Task: estimate the PBE result for CuAu-ordered In0.5Ga0.5P in P-4m2 ((001) in-plane biaxial strain of +1%).
Answer: energy relative to the unstrained cell 1.422 meV/atom and mean in-plane stress, positive in tension 1.004 GPa

Task: estimate the PBE result for ScYN2 in P4/mmm.
Answer: shear modulus (Hill average) 132.8 GPa, Young's modulus (Hill average) 317.6 GPa, elastic constant C11 351.7 GPa, elastic constant C12 78.06 GPa, elastic constant C13 89.49 GPa and elastic constant C33 346.6 GPa

Q: What does r²SCAN give for TaGe in P6_3/mmc?
A: The bulk modulus is 125 GPa.

Task: estimate the MACE-MPA-0 (machine-learned potential) result for BiKO2 in R-3m.
Answer: shear modulus (Hill average) 34.23 GPa, Young's modulus (Hill average) 87.73 GPa, elastic constant C11 128.0 GPa, elastic constant C12 45.40 GPa, elastic constant C13 37.99 GPa and elastic constant C33 106.8 GPa

Task: estimate the r²SCAN result for PbGaTi6 in P-6m2 (+3% uniaxial deformation along [11-20]).
Answer: volume 17.5 Å³ per atom

Q: What does PBEsol give for CdRb2Se2O6 in R-3m (remark: without LO-TO splitting)?
A: The highest zone-center phonon is 790 cm⁻¹.

Q: What does WC give for Tl3AsS3 in R3m?
A: The electron effective mass is 0.30 electron masses.

Q: What does LDA give for hexagonal molybdenum ditelluride (at 1 GPa)?
A: The hole mass (harmonic mean over directions) is 1.273 m_e.

Q: What does GFN1-xTB (tight binding) give for ordered Sn0.25Si0.25Ge0.5 in Pm ((100) in-plane biaxial strain of +0.75%)?
A: The energy relative to the unstrained cell is 1.004 meV/atom and the mean in-plane stress, positive in tension is 0.842 GPa.

Q: What does SevenNet-0 (machine-learned potential) give for AlInTe3 in P6_3/mmc?
A: The lowest optical phonon at the zone centre (negative if imaginary) is -31.70 cm⁻¹.

Q: What does PBE give for Mn3MoHf9P in P6_3/mmc?
A: The formation energy is -0.27 eV per atom.

Q: What does SCAN give for half-Heusler SnInLi (remark: doubtful)?
A: The density of states within about 0.2 eV of the Fermi level is 0.057 states/eV per atom.

Task: estimate the r²SCAN result for ordered HgBr0.5I0.5 in I4mm.
Answer: density 7.257 g/cm³, mean distance to the nearest neighbour 2.634 Å, lattice constant a 4.912 Å, lattice constant c 11.53 Å and mean distance from the Br site to its first shell of neighbours 2.594 Å

Q: What does PBE0 give for ordered Bi2S1.5Te1.5 in R3m ((0001) in-plane biaxial strain of +1%)?
A: The theoretical smallest direct gap is 1.103 eV.
As measured, unstrained Bi2S1.5Te1.5 (alloy, R-3m) has a band gap of 0.2 eV (ARPES at 10-80 K).

Q: What does PBE give for In2NP in P3m1?
A: The density is 5.447 g/cm³, the mean distance to the nearest neighbour is 2.316 Å, the lattice constant a is 3.889 Å, the lattice constant c is 12.78 Å and the mean distance from the In site to its first shell of neighbours is 2.374 Å.

Task: estimate the SevenNet-0 (machine-learned potential) result for CsAs4F13 in I-4.
Answer: formation energy -2.22 eV per atom

Q: What does MACE-MPA-0 (machine-learned potential) give for Cu2Ca3O4Cl2 in I4/mmm ((001) in-plane biaxial strain of -1%)?
A: The energy relative to the unstrained cell is 2.302 meV/atom and the mean in-plane stress, positive in tension is -2.482 GPa.

Q: What does Tersoff (force field) give for B3 zinc oxide (+1.5% uniaxial deformation along [111]) (remark: without LO-TO splitting)?
A: The highest zone-center phonon is 659 cm⁻¹.
Experiment gives ZnO (P63mc) a highest zone-centre phonon of 552 cm⁻¹ (the silent B1 mode, at 10 K, by inelastic neutron scattering, on a single crystal).

Q: What does PBEsol give for spinel nickel chromite in Fd-3m (-1.5% uniaxial deformation along [001])?
A: The density is 5.439 g/cm³, the mean distance to the nearest neighbour is 1.948 Å, the shortest distance from Cr to its first shell of neighbours is 1.958 Å, the longest distance from Cr to its first shell of neighbours is 1.964 Å and the mean transverse strain is 0.644 %.
In experiments on unstrained NiCr2O4 (spinel, Fd-3m), the density is 5.27 g/cm³.

Q: What does PBEsol give for CoFeLi2P2 in P-4m2 (ε_biax = +1% in the (001) plane, all other strains zero) (remark: doubtful: the average over energy may be far from the value at the Fermi level itself, and can even change the other way)?
A: The density of states within about 0.2 eV of the Fermi level is 0.246 states/eV per atom.

Task: estimate the PBE+U result for SrNi2S3O9 in P21.
Answer: volume 14.1 Å³ per atom

Q: What does r²SCAN+D3(BJ)-ATM give for GaTiLa2O6 in P4/mmm (remark: doubtful)?
A: The spin polarisation near the Fermi level is 69.00 %.

Task: estimate the PBE+D3(BJ) result for SnTaS4 in P2/m (in the TaPtS4 lattice).
Answer: density of states within about 0.2 eV of the Fermi level 0.382 states/eV per atom

Task: estimate the GFN1-xTB (tight binding) result for 1T-niobium diselenide in P-3m1 ((0001) in-plane biaxial strain of -2%) (remark: without LO-TO splitting).
Answer: highest zone-center phonon 282 cm⁻¹